r2SCAN run on Cl2 Mn1 (I-42d) finished: energy of formation = -1.56 eV/atom; vs observed: Cl2 Mn1 (CdCl2 type, R-3m): formation enthalpy = -115.2 kcal/mol (298 K)
HSE06 run on Al1 B1 Ca1 O4 (I-4) finished: net moment = 0.00 μB/atom
r2SCAN run on Nb1 O4 Sc1 (I41/a), ISPIN = 1 finished: volume = 10.9 Å³/atom
vdW-DF-cx run on B2 F8 Mg1 (P-3m1) finished: exfoliation energy = 19.6 meV/Å²
r2SCAN+U run on La2 Mn1 Ni1 O6 (I4/m) finished: volume = 11.6 Å³/atom
r2SCAN run on KAl(CO3)2 (R-3c) finished: density = 2.72 g/cm³, cohesive energy = 5.76 eV/atom
r2SCAN+rVV10 run on Bi1 Cl1 H2 Na6 (R3) finished: volume = 20.6 Å³/atom
r2SCAN run on Ba1 Bi2 Pd2 (P21/m) finished: net moment = 0.00 μB/atom
r2SCAN+rVV10 run on MnNiGe (P4/nmm) finished: largest atomic moment = 3.43 μB, magnetisation = 0.93 T, size of the spin polarisation at Fermi level = 5 %, lead of parallel spins over the best other order = 12 meV per magnetic atom
HSEsol run on Be2 Ca1 P2 (P-3m1) finished: energy of formation = -0.84 eV/atom
r2SCAN run on Bi2 Br1 O4 Y1 (P4/mmm) finished: volume = 17.4 Å³/atom; vs observed: volume = 17.10 Å³/atom (diffraction)
r2SCAN+U run on Cs1 Ni1 O3 (P63/mmc) finished: density = 4.76 g/cm³, energy above competing phases = 212 meV/atom, states at Fermi level = 0.74 per eV per atom
r2SCAN run on In1 Lu1 Pt4 Sc2 (R-3m) finished: energy of formation = -1.16 eV/atom
r2SCAN run on Sr2PtH6 (I4/mmm) finished: volume = 12.6 Å³/atom
HSE06 run on tetragonal CuI finished: theoretical band gap = 2.91 eV; vs observed: CuI (F-43m): band gap = 2.95 eV (298 K)
r2SCAN run on Fe5 La3 O12 (R3) finished: energy of formation = -2.44 eV/atom